First-principles data

C10H10F6ClN2P in C2/m, +1.5% shear strain between [100] and [010]
functional: PET-OMAD-S+D3(BJ) (machine-learned potential)
energy relative to the unstrained cell: -0.012 meV/atom
shear stress: 0.005 GPa

trigonal Y₃PSb₂ in P-3m1, -0.75% biaxial strain in the (0001) plane
functional: DFT (r2SCAN)
density of states within about 0.2 eV of the Fermi level: 0.137 states/eV per atom
energy relative to the unstrained cell: 1.148 meV/atom
mean in-plane stress, positive in tension: -0.938 GPa

Ba2IrO4 in I4/mmm, +2% biaxial strain in the (001) plane
functional: rev-vdW-DF2
volume: 16.1 Å³ per atom

PuPt in Cmcm
functional: hybrid DFT (HSE06)
net magnetic moment: 2.67 μB per atom
experiment: saturation moment per atom 0.1 μB (CrB type, approximate, magnetization)

In8Ge3 in C2/m
functional: DFT (r2SCAN)
density: 7.052 g/cm³
mean distance to the nearest neighbour: 3.040 Å
mean distance from the Ge site to its 12 nearest neighbours: 3.249 Å

LuAgP2 in P4/nmm
functional: DFT-PBEsol
remark: without LO-TO splitting
highest zone-center phonon frequency: 288 cm⁻¹

PdS in P63/mmc, -2% biaxial strain in the (0001) plane
functional: DFT-PBEsol
strain normal to the (0001) plane: 2.427 %

tetragonal ordered Ba₀.₅Sr₀.₅Co₂P₄ in P4/mmm
functional: DFT-PBEsol
density of states within about 0.4 eV of the Fermi level: 0.570 states/eV per atom

triclinic C₄H₆O₂S₂ in P-1
functional: rVV10
volume: 10.5 Å³ per atom
experiment: volume 10.92 Å³/atom (153 K, diffraction)

2H-copper aluminum dioxide in P6₃/mmc
functional: DFT (LDA)
volume: 9.7 Å³ per atom
experiment: volume 9.99 Å³/atom (diffraction)

monoclinic Cu₂MnSiS₃Se in Cm, on the lattice of Cu2CdSiS3Se
functional: revTPSS
net magnetic moment: 0.62 μB per atom

trigonal ZrNb₂Si₂C₅ in P3m1, P3m1 order with 30% unlike pairs
functional: DFT (r2SCAN)
density: 4.990 g/cm³
mean distance to the nearest neighbour: 1.982 Å
lattice constant a: 3.301 Å
lattice constant c: 27.73 Å